Calculated properties

[HSE06] CaPbCdO2Br2 [Cm]: formation energy per atom = -1.64 eV atom⁻¹
[revTPSS] RuCuAl₄ [R3̄m]: formation energy per atom = -0.16 eV atom⁻¹
[MACE-MPA-0 (machine-learned potential)] CaSc2SnO6 [R3] (remark: without LO-TO splitting): maximum zone-center phonon frequency (no LO-TO splitting) = 620 cm⁻¹
[r2SCAN] ScTiP₂ [P4/mmm]: mass per unit volume = 3.776 g cm⁻³, avg. NN distance r_NN = 2.565 Å, a = 3.642 Å, lattice constant c = 5.131 Å, mean bond length between the Ti site and its 6 nearest neighbours = 2.572 Å
[r2SCAN] Hf4GaPC2 [P-6m2]: volume = 15.7 Å³/atom
[vdW-DF-C09] CaCO3 [Imm2]: volume = 11.6 Å³/atom; vs measured: CaCO3 (R-3c): volume = 12.26 Å³/atom (diffraction)
[HSE06] Ni₂Si₃ [P6₃/mmc]: volume = 12.8 Å³/atom
[HSE06] MnPd₂Pb [Fm3̄m], -1.2% (001) biaxial strain: computed VBM–CBM gap = 0.00 eV
[PBEsol] Fr₂AsCl₅ [I4mm], (001) biaxial strain, ε_∥ = +1.5%, ε_⊥ = 0: static relative permittivity = 7.2
[r2SCAN] HfRhNiCu [Pmmm], (001) biaxial strain, ε_∥ = +1.6%, ε_⊥ = 0 (remark: without LO-TO splitting): maximum zone-center phonon frequency (no LO-TO splitting) = 226 cm⁻¹
[r2SCAN] BeCd₃S₄ [I4̄2m], lattice fixed to that of BeCd₃Se₄ (remark: without LO-TO splitting): maximum zone-center phonon frequency (no LO-TO splitting) = 366 cm⁻¹
[PET-OMat-S (machine-learned potential)] In5GaP2Bi4 [C2]: formation energy per atom = -0.02 eV atom⁻¹
[PET-OMat-S (machine-learned potential)] NbSb₄ [C2/c]: formation energy per atom = 0.06 eV atom⁻¹
[r2SCAN] B₅N₄As [I4̄m2]: volume = 7.2 Å³/atom
[r2SCAN+SOC] W₂ZnO₄ [Fd3̄m], -2.25% (111) biaxial strain: DOS near E_F (about ±0.4 eV) = 0.405 states/eV per atom
[PBEsol] Al3PAs2 [I-4m2]: harmonic mean of the directional hole effective masses = 0.268 m_0, polycrystalline shear modulus in the Voigt-Reuss-Hill approximation = 41.84 GPa, modulus of elasticity (Hill average) = 106.2 GPa, single-crystal elastic constant C11 = 141.1 GPa, single-crystal elastic constant C12 = 31.38 GPa
[r2SCAN] CdInAsS [R3m]: harmonic mean of the directional hole effective masses = 0.119 m_0, polycrystalline shear modulus in the Voigt-Reuss-Hill approximation = 23.51 GPa, modulus of elasticity (Hill average) = 62.19 GPa, single-crystal elastic constant C11 = 96.89 GPa, single-crystal elastic constant C12 = 42.06 GPa
[rSCAN] MgZr2Rh [P4mm]: computed VBM–CBM gap = 0.00 eV
[HISS] Ba₂CrSbO₆ [Fm3̄m]: electron effective mass m* = 0.52 m_0
[PET-MAD-S 1.6 (machine-learned potential)] RbKPtC₂ [P3m1]: volume = 24.7 Å³/atom
[PBEsol] YTlS₂ [R3̄m], lattice fixed to that of YTlSe₂ (remark: without LO-TO splitting): maximum zone-center phonon frequency (no LO-TO splitting) = 240 cm⁻¹
[r2SCAN] Ta₂V₃ [Fmmm], at p = 8 GPa: volume = 14.7 Å³/atom
[LDA] InBiSbTe [P1̄] (remark: doubtful: it includes the strain energy of another functional's geometry): formation energy per atom = -0.12 eV atom⁻¹
[HSE06+D3(BJ)] AgBrCl [P2₁/m], ε_[010] = -1%, uniaxial: lowest Γ-point phonon frequency excluding acoustic modes (imaginary reported as negative) = 28.52 cm⁻¹